{"compound": "CInTaTi", "space_group": "P6_3mc", "method": "PET-OMat-S (machine-learned potential)", "V/N [A^3/atom]": 15.5}
{"compound": "Ga5InP3Sb3", "space_group": "P3m1", "method": "GAM", "V/N [A^3/atom]": 27.0}
{"compound": "Be2TeO", "space_group": "P-4m2", "method": "PET-OMat-S (machine-learned potential)", "V/N [A^3/atom]": 13.6}
{"compound": "AsCuGa2S2", "space_group": "I-4m2", "method": "LDA", "V/N [A^3/atom]": 19.4}
{"compound": "Ba6SSe3Te2", "space_group": "C2/m", "method": "MACE-MPA-0 (machine-learned potential)", "V/N [A^3/atom]": 38.9}
{"compound": "KO3Ta", "space_group": "Cmmm", "method": "PBEsol", "V/N [A^3/atom]": 13.3, "experiment": "KO3Ta (Pm-3m): volume = 12.69 Å³/atom (298 K, diffraction)"}
{"compound": "FeO4Ta", "space_group": "I-4m2", "system": "-1.2% biaxial strain in the (001) plane", "method": "PBEsol", "V/N [A^3/atom]": 12.1}
{"compound": "ordered Sn0.1Ge0.9", "space_group": "I-4m2", "method": "HSE06", "V/N [A^3/atom]": 24.1}
{"compound": "AgGeS2Se", "space_group": "C2/m", "method": "HSE06+D3(BJ)", "V/N [A^3/atom]": 22.0}
{"compound": "AuCuGa2TeSe3", "space_group": "Cm", "method": "PET-MAD-S 1.6+D3(BJ) (machine-learned potential)", "V/N [A^3/atom]": 24.0}
{"compound": "Cu2ScAlSe4", "space_group": "I-42m", "method": "Hartree-Fock", "V/N [A^3/atom]": 26.3}
{"compound": "Ag2O2Pb", "space_group": "C2/c", "method": "r²SCAN+rVV10", "V/N [A^3/atom]": 17.1, "experiment": "volume = 17.30 Å³/atom (diffraction)"}
{"compound": "BaMgAl2Ga", "space_group": "F222", "method": "HSE06", "V/N [A^3/atom]": 24.7}
{"compound": "AgCdNaS2", "space_group": "P3m1", "method": "AM05", "V/N [A^3/atom]": 21.6}
{"compound": "MoTiSiC3", "space_group": "P3m1", "method": "vdW-DF2", "V/N [A^3/atom]": 12.8}
{"compound": "Pt", "method": "PET-OMAD-S (machine-learned potential)", "V/N [A^3/atom]": 15.0, "experiment": "volume = 15.08 Å³/atom (diffraction)"}
{"compound": "CuNi2Ru", "space_group": "P-6m2", "system": "+1% biaxial strain in the (11-20) plane", "method": "HSE06", "V/N [A^3/atom]": 11.8}
{"compound": "Rh6TaV", "space_group": "P4/mmm", "method": "HSE06", "V/N [A^3/atom]": 13.7}
{"compound": "Y2CSe", "space_group": "R-3m", "method": "HSE06", "V/N [A^3/atom]": 20.1}
{"compound": "As5B2In3", "space_group": "R3m", "method": "SevenNet-l3i5 (machine-learned potential)", "V/N [A^3/atom]": 22.8}
{"compound": "CuNb6Ni2Pt3", "space_group": "C2/m", "system": "at 10 GPa", "method": "PET-OMAD-S (machine-learned potential)", "V/N [A^3/atom]": 14.3}
{"compound": "S5Ta2TeW", "space_group": "P3m1", "method": "r²SCAN+D3(BJ)", "V/N [A^3/atom]": 19.9}
{"compound": "Ba2O6SnZr", "space_group": "Fm-3m", "method": "optB88-vdW", "V/N [A^3/atom]": 14.7}
{"compound": "Pt10PbGe", "space_group": "P-1", "method": "HSE06", "V/N [A^3/atom]": 15.9}